Simulation summary

Within DFT (PBEsol), ordered Hf$_{0.5}$Zr$_{0.5}$O$_{2}$ [No. 14] (+3% (001) biaxial strain) is found to have a V/N of 13.0 A^3/atom.

Within r2SCAN meta-GGA, TaRhIrCo [No. 47] (remark: doubtful: it includes the strain energy of another functional's geometry) is found to have an E$_{form}$ of -0.48 eV/atom.

Within DFT-LDA, Fe$_{5}$Co$_{4}$Mn [No. 123] is found to have a magnetization M of 1.98 μ_B/atom.

Within DFT (PBE), TiWRu$_{2}$ [No. 51] (same cell size and shape as TiTaRu$_{2}$) is found to have an average nearest-neighbour interatomic distance of 2.632 Å and a ⟨d$_{NN}$⟩ (W site, 14-fold coordination) of 2.915 Å.

Within PET-OMat-S (machine-learned potential), PdNiSi2 [Pmc21] (-2% biaxial strain in the (100) plane) is found to have a V/N of 13.4 A^3/atom.

2H-zinc monosulfide (+0.75% (10$\bar{1}$0) biaxial strain) was studied in DFT (PBEsol), where its m$_{h}$* (harmonic average over directions) equals 0.451 m0, its strain energy E$_{s}$ equals 0.766 meV atom⁻¹ and its average in-plane stress (tensile positive) equals 1.031 GPa. Experimentally, unstrained ZnS (P63mc) has a hole mass of 0.49 m_e (in the basal plane, top).

SiC (carborundum) [No. 187] was studied in DFT (PBEsol), where its electronic density of states near the Fermi level (within about 0.2 eV) equals 0.284 states/eV per atom, its average v$_{F}$ equals 10.82 10⁵ m/s and its total-energy difference E − E_P3m1 equals 1235 meV atom⁻¹.

Within DFT (PBE), Hf$_{4}$CoCu [No. 12] (+1.5% strain applied along the [010] axis) is found to have a magnetization M of 0.11 μ_B/atom.

LaHg$_{2}$ [No. 191] (-3% (0001) biaxial strain) was studied in r2SCAN meta-GGA, where its electronic density of states near the Fermi level (within about 0.2 eV) equals 0.715 states/eV per atom, its average v$_{F}$ equals 4.612 10⁵ m/s and its average in-plane stress (tensile positive) equals -3.834 GPa.

Pb$_{2}$SnTiO$_{6}$ [No. 160] (+1.6% strain applied along the [0001] axis) was studied in DFT (PBE), where its mean strain normal to the load axis equals -0.278 %.

Within DFT (PBEsol), Tl$_{2}$SnPbI$_{6}$ [No. 83] is found to have a m$_{e}$* of 0.16 m0.

Within DFT (PBE), Ba$_{2}$Hf$_{2}$O$_{5}$S [No. 25] (same cell size and shape as Ba$_{2}$Ti$_{2}$O$_{5}$S) is found to have a theoretical E$_{g}$^dir of 3.066 eV.

Within DFT (PBE), HfZr2TiO8 [Cm] (at 12 GPa) is found to have a unit-cell edge length a of 10.84 Å, a b lattice parameter of 3.924 Å, a c-axis lattice parameter of 7.827 Å, a crystallographic density D$_{x}$ of 5.745 g/cm^3, an average nearest-neighbour interatomic distance of 1.983 Å and a shortest Hf–X distance (X in the first shell) of 2.005 Å.

C15 LaNi$_{2}$ (+1.5% (111) biaxial strain) was studied in DFT (PBE), where its unit-cell edge length a equals 7.413 Å, its crystallographic density D$_{x}$ equals 8.363 g/cm^3, its average nearest-neighbour interatomic distance equals 2.735 Å, its shortest La–X distance (X in the first shell) equals 3.015 Å, its maximum first-shell bond length around lanthanum equals 3.217 Å and its perpendicular strain ε$_{⊥}$ along the (111) normal equals -1.511 %. Experimentally, unstrained LaNi2 (Fd-3m) has a = 7.387 Å (diffraction).

ZrCuSiAs-type LaMnAsO [P4/nmm] (at 4 GPa) was studied in DFT (PBEsol), where its magnetization M equals 0.00 μ_B/atom.

MnZrO3 [R-3] (+0.8% uniaxial strain along [1-100]) was studied in rigid-ion Morse (force field), where its strain energy E$_{s}$ equals 0.480 meV atom⁻¹ and its σ (uniaxial, tension positive) equals 1.490 GPa.

Cs$_{2}$AgCrCl$_{6}$ [No. 164] (uniaxial [11$\bar{2}$0] strain of +2%, laterally clamped) was studied in DFT-LDA, where its largest local spin magnetic moment μ$_{spin}$ equals 3.056 μB, its strain energy E$_{s}$ equals 1.233 meV atom⁻¹ and its σ (uniaxial, tension positive) equals 0.732 GPa.

Within DFT (PBE), TiSi$_{2}$O$_{6}$ [No. 21] (-1% (001) biaxial strain) is found to have a V/N of 15.9 A^3/atom.

HfTi$_{2}$SiO$_{8}$ [No. 6] (+1.5% strain applied along the [010] axis) was studied in r2SCAN meta-GGA, where its unit-cell edge length a equals 4.525 Å, its b lattice parameter equals 3.008 Å, its c-axis lattice parameter equals 9.104 Å, its crystallographic density D$_{x}$ equals 5.768 g/cm^3, its average nearest-neighbour interatomic distance equals 1.895 Å and its shortest Si–X distance (X in the first shell) equals 1.735 Å.

Within DFT (PBEsol), ordered W$_{0.125}$Mo$_{0.875}$ [No. 10] is found to have a unit-cell edge length a of 2.714 Å, a b lattice parameter of 8.858 Å, a c-axis lattice parameter of 5.192 Å, a crystallographic density D$_{x}$ of 11.56 g/cm^3, an average nearest-neighbour interatomic distance of 2.709 Å and an angle β between the conventional lattice vectors a and c of 100.0 deg.

Within HSE06 hybrid DFT, Pb$_{3}$SnHf$_{2}$O$_{9}$ [No. 123] is found to have a theoretical band gap of 3.59 eV.

Within DFT-LDA, stannite Cu2CdGeSe4 [I-42m] (-2.4% biaxial strain in the (001) plane) is found to have a strain energy E$_{s}$ of 6.476 meV atom⁻¹ and an average in-plane stress (tensile positive) of -1.988 GPa.

CsLuS$_{2}$ [No. 166] was studied in DFT (PBE), where its theoretical E$_{g}$^dir equals 2.764 eV.

ordered Sc$_{0.5}$Ga$_{0.5}$N [No. 166] was studied in DFT (PBEsol) (remark: without LO-TO splitting), where its highest optical phonon frequency at Γ equals 638 cm^-1.

Within PET-OMat-S+D3(BJ) (machine-learned potential), Sn4S7Se [Cm] (+2% uniaxial strain along [001], other dimensions held) is found to have a strain energy E$_{s}$ of 3.373 meV atom⁻¹ and a σ (uniaxial, tension positive) of 2.292 GPa.

Within PET-OMat-S (machine-learned potential), trigonal WNb$_4$CN$_4$ [P3m1] (remark: without LO-TO splitting) is found to have a highest optical phonon frequency at Γ of 691 cm^-1.

hexagonal delafossite copper scandium oxide was studied in PET-OMat-S (machine-learned potential), where its V/N equals 13.1 A^3/atom. Measurements on it find a volume of 12.74 Å³/atom (290 K, diffraction).

ordered Zn$_{0.5}$Cd$_{0.5}$CO$_{3}$ [No. 148] was studied in WC, where its m$_{e}$* equals 0.68 m0.

4H-barium manganese trioxide (-3% (11$\bar{2}$0) biaxial strain) was studied in DFT (PBEsol) (remark: not the ground state), where its largest local spin magnetic moment μ$_{spin}$ equals 2.327 μB and its average in-plane stress (tensile positive) equals -9.681 GPa. When BaMnO3 (P63cm) is measured, the ordered moment is 1.31 μB (for Mn, at 1.7 K, by neutron diffraction, on a powder).

ordered In$_{0.25}$Ga$_{0.75}$N [No. 8] (ε$_{biax}$ = +1% in the (100) plane, all other strains zero) was studied in CHGNet 0.3.0 (machine-learned potential), where its strain energy E$_{s}$ equals 2.621 meV atom⁻¹ and its average in-plane stress (tensile positive) equals 3.183 GPa.

Mn$_{3}$Ni$_{3}$AsP$_{2}$ [No. 174] (+2.4% (0001) biaxial strain) was studied in rev-vdW-DF2, where its magnetization M equals 0.75 μ_B/atom.

A sheet of SnSSe was studied in HSE06 hybrid DFT, where its theoretical E$_{g}$^dir equals 2.206 eV.